{"formula": "LiO", "sg": "P-6m2", "case": "at 4 GPa", "experiment": "LiO (P63/mmc) at ambient pressure: volume 8.47 Å³/atom (diffraction)", "xc": "r2SCAN", "average volume per atom [Å3/atom]": 8}
{"formula": "HgCd5Se2Te4", "sg": "P3m1", "xc": "PET-OMat-S (machine-learned potential)", "average volume per atom [Å3/atom]": 34}
{"formula": "Pb₃SnS₄", "sg": "R3̄m", "xc": "HSE06", "average volume per atom [Å3/atom]": 26}
{"formula": "VPdSb", "sg": "F4̄3m", "case": "at 2.5 GPa", "xc": "r2SCAN", "average volume per atom [Å3/atom]": 19}
{"formula": "2H-YCuO2", "sg": "P63/mmc", "case": "+1.6% uniaxial strain along [0001]", "xc": "r2SCAN", "average volume per atom [Å3/atom]": 15}
{"formula": "w-boron monoarsenide", "case": "uniaxially strained by -1.5% along [0001]", "experiment": "unstrained BAs (F-43m): volume 13.63 Å³/atom (diffraction)", "xc": "CHGNet 0.3.0 (machine-learned potential)", "average volume per atom [Å3/atom]": 14}
{"formula": "Sr2CuNi2", "sg": "Immm", "xc": "PBEsol", "average volume per atom [Å3/atom]": 20}
{"formula": "La2Ir2Ni", "sg": "C2/m", "xc": "HSE03", "average volume per atom [Å3/atom]": 21}
{"formula": "iodine(V) fluoride", "sg": "Cmc2₁", "experiment": "IF5 (C2/c): volume 15.91 Å³/atom (diffraction)", "xc": "HSE06+D3(BJ)", "average volume per atom [Å3/atom]": 17}
{"formula": "ordered Sr₀.₂₅Ca₀.₇₅S", "sg": "P4/mmm", "case": "uniaxially strained by -0.75% along [110]", "xc": "r2SCAN+D3(BJ)", "average volume per atom [Å3/atom]": 24}
{"formula": "Ga₅N₂As₃", "sg": "R3m", "case": "at 3 GPa", "xc": "MACE-MPA-0 (machine-learned potential)", "average volume per atom [Å3/atom]": 18}
{"formula": "Si₇C", "sg": "Pmm2", "case": "uniaxially strained by +2.4% along [010]", "xc": "LDA", "average volume per atom [Å3/atom]": 17}
{"formula": "SrGa₄O₇", "sg": "C2/c", "experiment": "volume 14.11 Å³/atom (diffraction)", "xc": "HSE06", "average volume per atom [Å3/atom]": 14}
{"formula": "Pt2Mo-type MoNi₂", "xc": "PBEsol", "average volume per atom [Å3/atom]": 12}
{"formula": "La2YCu3O6", "sg": "C2/m", "xc": "r2SCAN", "average volume per atom [Å3/atom]": 17}
{"formula": "Pb4CdS5", "sg": "I4", "xc": "r2SCAN", "average volume per atom [Å3/atom]": 26}